crystal, space group, lab value, theory, result
NaCd2InTe4, I-42m, -, Boltzmann equation in r2SCAN, fractional contribution of intermode tunnelling to κ_ph at T = 300 K from the phonon Boltzmann equation in r2SCAN 5.20 %; ratio of largest to smallest principal lattice thermal conductivity at 300 K from the phonon Boltzmann equation at the r²SCAN level 1.07; lowest principal lattice thermal conductivity at 300 K from the phonon Boltzmann equation with r2SCAN force constants 1.38 W m-1 K-1; r2SCAN Boltzmann-equation mean phonon linewidth relative to frequency at 300 K 2.39 %; average lattice thermal conductivity at 300 K (r2SCAN) 1.44 W m-1 K-1
ordered Cd0.5Zn0.5Te, I-42d, "Cd0.5Zn0.5Te (alloy, F-43m): thermal conductivity = 2.473 W/(m K) (295 K, photopyroelectric diffusivity and effusivity)", Boltzmann equation in r2SCAN, "fractional contribution of intermode tunnelling to κ_ph at T = 300 K from the phonon Boltzmann equation in r2SCAN 1.92 %; ratio of largest to smallest principal lattice thermal conductivity at 300 K from the phonon Boltzmann equation at the r²SCAN level 1.09; lowest principal lattice thermal conductivity at 300 K from the phonon Boltzmann equation with r2SCAN force constants 5.20 W m-1 K-1; r2SCAN Boltzmann-equation mean phonon linewidth relative to frequency at 300 K 1.36 %; average κ_L at 300 K (BTE, r2SCAN) 5.51 W m-1 K-1"
CuPdSbS3, P2_12_12_1, -, Boltzmann equation in r2SCAN, fractional contribution of intermode tunnelling to κ_ph at T = 300 K from the phonon Boltzmann equation in r2SCAN 4.45 %; ratio of largest to smallest principal lattice thermal conductivity at 300 K from the phonon Boltzmann equation at the r²SCAN level 1.64; lowest principal lattice thermal conductivity at 300 K from the phonon Boltzmann equation with r2SCAN force constants 2.63 W m-1 K-1; r2SCAN Boltzmann-equation mean phonon linewidth relative to frequency at 300 K 1.54 %; average lattice thermal conductivity at 300 K (r2SCAN) 3.2 W m-1 K-1
Hf6ON, R-3, -, Boltzmann equation in r2SCAN, fractional contribution of intermode tunnelling to κ_ph at T = 300 K from the phonon Boltzmann equation in r2SCAN 0.35 %; r2SCAN Boltzmann-equation mean phonon linewidth relative to frequency at 300 K 0.35 %
ThOTe, P4/nmm, -, Boltzmann equation in r2SCAN+rVV10, "fractional contribution of intermode tunnelling to κ_ph at T = 300 K from the phonon Boltzmann equation in r2SCAN 3.00 %; ratio of largest to smallest principal lattice thermal conductivity at 300 K from the phonon Boltzmann equation at the r²SCAN level 2.83; lowest principal lattice thermal conductivity at 300 K from the phonon Boltzmann equation with r2SCAN force constants 2.39 W m-1 K-1; r2SCAN Boltzmann-equation mean phonon linewidth relative to frequency at 300 K 1.70 %; average κ_L at 300 K (BTE, r2SCAN) 5.32 W m-1 K-1"
Cr4GeS8, F-43m, -, Boltzmann equation in r2SCAN, fractional contribution of intermode tunnelling to κ_ph at T = 300 K from the phonon Boltzmann equation in r2SCAN 1.46 %; r2SCAN Boltzmann-equation mean phonon linewidth relative to frequency at 300 K 0.56 %
La2ZrO5, Pnma, -, Boltzmann equation in r2SCAN, fractional contribution of intermode tunnelling to κ_ph at T = 300 K from the phonon Boltzmann equation in r2SCAN 30.11 %; r2SCAN Boltzmann-equation mean phonon linewidth relative to frequency at 300 K 6.76 %; average lattice thermal conductivity at 300 K (r2SCAN) 1.78 W m-1 K-1
Ba3Ta4O12, Im-3m, -, Boltzmann equation in r2SCAN, fractional contribution of intermode tunnelling to κ_ph at T = 300 K from the phonon Boltzmann equation in r2SCAN 4.90 %; r2SCAN Boltzmann-equation mean phonon linewidth relative to frequency at 300 K 1.15 %
kyanite (Al2SiO5), P-1, "thermal conductivity = 14.1 W/(m K) (kyanite, 298 K, mean over directions, natural)", Boltzmann equation in r2SCAN+rVV10, "fractional contribution of intermode tunnelling to κ_ph at T = 300 K from the phonon Boltzmann equation in r2SCAN 3.17 %; ratio of largest to smallest principal lattice thermal conductivity at 300 K from the phonon Boltzmann equation at the r²SCAN level 1.24; lowest principal lattice thermal conductivity at 300 K from the phonon Boltzmann equation with r2SCAN force constants 23.53 W m-1 K-1; r2SCAN Boltzmann-equation mean phonon linewidth relative to frequency at 300 K 0.72 %; average κ_L at 300 K (BTE, r2SCAN) 25.60 W m-1 K-1; orientationally averaged lattice contribution to the thermal conductivity for a crystallite size of 20 nm at 300 K (vdW-corrected r2SCAN) 6.99 W m-1 K-1"
SrGaAsO, P6_3mc, -, Boltzmann equation in r2SCAN, fractional contribution of intermode tunnelling to κ_ph at T = 300 K from the phonon Boltzmann equation in r2SCAN 0.66 %; ratio of largest to smallest principal lattice thermal conductivity at 300 K from the phonon Boltzmann equation at the r²SCAN level 2.17; lowest principal lattice thermal conductivity at 300 K from the phonon Boltzmann equation with r2SCAN force constants 4.92 W m-1 K-1; r2SCAN Boltzmann-equation mean phonon linewidth relative to frequency at 300 K 0.91 %; average lattice thermal conductivity at 300 K (r2SCAN) 8.75 W m-1 K-1
BaCaMgAs2, Cmc2_1, -, Boltzmann equation in r2SCAN+rVV10, "fractional contribution of intermode tunnelling to κ_ph at T = 300 K from the phonon Boltzmann equation in r2SCAN 3.81 %; ratio of largest to smallest principal lattice thermal conductivity at 300 K from the phonon Boltzmann equation at the r²SCAN level 1.59; lowest principal lattice thermal conductivity at 300 K from the phonon Boltzmann equation with r2SCAN force constants 1.86 W m-1 K-1; r2SCAN Boltzmann-equation mean phonon linewidth relative to frequency at 300 K 1.48 %; r²SCAN+rVV10 κ_l,avg at T = 300 K 2.3 W m-1 K-1"
Cu2CdGeTe3S, Cm, -, Boltzmann equation in r2SCAN+rVV10, "fractional contribution of intermode tunnelling to κ_ph at T = 300 K from the phonon Boltzmann equation in r2SCAN 1.74 %; ratio of the largest to the smallest principal lattice thermal conductivity at 300 K in r2SCAN with van der Waals interactions 1.27; lowest directional κ_L at 300 K (r2SCAN+vdW) 3.40 W m-1 K-1; mean relative phonon linewidth at 300 K (dispersion-corrected r2SCAN) 2.0 %; average κ_L at 300 K (BTE, r2SCAN) 3.90 W m-1 K-1"